Simulation summary

Within r²SCAN+rVV10, Ba<sub>6</sub>In<sub>2</sub>OF (space group No. 225) is found to have a cell volume per atom of 33.2 Å³/atom. Li7PaSe6 (space group R3) was studied in r2SCAN, where its cell volume per atom equals 21.6 Å³/atom. Sr<sub>8</sub>Mg<sub>2</sub>In (space group No. 44) was studied in r2SCAN, where its cell volume per atom equals 44.4 Å³/atom. Within r2SCAN, Cr<sub>2</sub>IrN (space group No. 160) is found to have a cell volume per atom of 11.1 Å³/atom. Within r²SCAN+rVV10, NaLiPu<sub>2</sub>Br<sub>8</sub> (space group No. 10) is found to have a cell volume per atom of 31.6 Å³/atom. Within r2SCAN, TiPt<sub>3</sub> (space group No. 59) is found to have a cell volume per atom of 15.1 Å³/atom. In the lab, TiPt3 (P-3m1) shows a volume of 14.61 Å³/atom (diffraction). Within r²SCAN+rVV10, cubic elpasolite Cs<sub>2</sub>KInCl<sub>6</sub> is found to have a cell volume per atom of 32.0 Å³/atom. Within r2SCAN, YPdF<sub>6</sub> (space group No. 2) is found to have a cell volume per atom of 14.8 Å³/atom. Within r2SCAN, Mg<sub>5</sub>Ga<sub>4</sub>Al<sub>4</sub> (space group No. 87) is found to have a cell volume per atom of 18.7 Å³/atom. Within r2SCAN, Sc<sub>3</sub>NbSn<sub>2</sub>C<sub>2</sub> (space group No. 156) is found to have a cell volume per atom of 17.4 Å³/atom. Ag<sub>5</sub>Al<sub>4</sub> (space group No. 2) was studied in r2SCAN, where its cell volume per atom equals 16.4 Å³/atom. Within r2SCAN, BaCo<sub>4</sub>Ge<sub>6</sub> (space group No. 121) is found to have a cell volume per atom of 16.1 Å³/atom. KCdSbCl<sub>6</sub> (space group No. 149) was studied in r²SCAN+rVV10, where its cell volume per atom equals 29.7 Å³/atom. Within r2SCAN, LuCuW<sub>2</sub>O<sub>8</sub> (space group No. 13) is found to have a cell volume per atom of 11.9 Å³/atom. Experiment gives LuCuW2O8 (P2/c) a volume of 12.02 Å³/atom (diffraction). Within r2SCAN, K<sub>3</sub>AgMo<sub>2</sub>O<sub>8</sub> (space group No. 164) is found to have a cell volume per atom of 17.2 Å³/atom. Within r2SCAN, BaZn2Ga2 (space group P4/nmm) is found to have a cell volume per atom of 21.9 Å³/atom.